{"compound": "ilmenite-type MgSnO3", "space_group": "R-3", "system": "neutral Mg-on-Sn antisite, 40-atom cell", "method": "DFT-PBE", "total spin magnetic moment of the cell [μ_B]": 2, "largest atomic spin magnetic moment [μ_B]": 0.241}
{"compound": "MnP-type CrP", "expt.": "volume 12.47 Å³/atom (diffraction)", "method": "DFT-PBEsol", "volume per atom [Å3/atom]": 11.7}
{"compound": "Al2NP", "space_group": "P3m1", "method": "DFT-PBE", "ΔH_f [eV per atom]": -0.65}
{"compound": "Bi2ScSbSe2Te4", "system": "neutral antisite Sb on the Bi sublattice (6-fold site) in a sheet, periodic cell with 20 atoms", "method": "DFT-PBE", "remark": "doubtful", "E_vac − E_CBM [eV]": 4.57}
{"compound": "Cd5S2SeTe2", "space_group": "R3m", "system": "(11-20) surface, 8.7 Å film", "method": "DFT-PBEsol", "ionization potential [eV]": 5.54}
{"compound": "Bi3Se4", "space_group": "R-3m", "method": "rVV10", "mean density of states in a window of roughly ±0.2 eV centred on E_F [states/eV per atom]": 0.391}
{"compound": "CdHgZn2S4", "space_group": "P3m1", "system": "(11-20) surface, 10.0 Å film", "method": "PBE+D4", "computed band gap [eV]": 1.49}
{"compound": "NbRu2Al", "space_group": "Fm-3m", "system": "(110) surface, 4.4 Å film", "method": "PET-OMat-S (machine-learned potential)", "surface energy γ [J m-2]": 2.40}
{"compound": "PbGeCTe", "space_group": "R3m", "method": "DFT (LDA)", "volume per atom [Å3/atom]": 20.8}
{"compound": "Pt", "system": "neutral vacancy, 27-atom supercell, referenced to the pure elements", "expt.": "Pt (fcc, Fm-3m): vacancy formation energy 1.51 eV (monovacancy, quenching)", "method": "GFN1-xTB (tight binding)", "formation energy E_f [eV]": -0.33}
{"compound": "Ta2O5(010) slab", "space_group": "Cmmm", "system": "film thickness 13.0 Å", "expt.": "bulk Ta2O5 (Amm2): band gap 4.0 eV (powder, diffuse reflectance)", "method": "DFT-PBEsol", "computed minimum direct energy gap [eV]": 1.960}
{"compound": "Mo2SSe2Te", "space_group": "P3m1", "system": "neutral vacant Se site (site 1 of 2), (0001) biaxial strain ε = +1.6%, 24-atom cell, relative to the pure elements", "method": "PBE+D3(BJ)", "formation energy E_f [eV]": 3.30}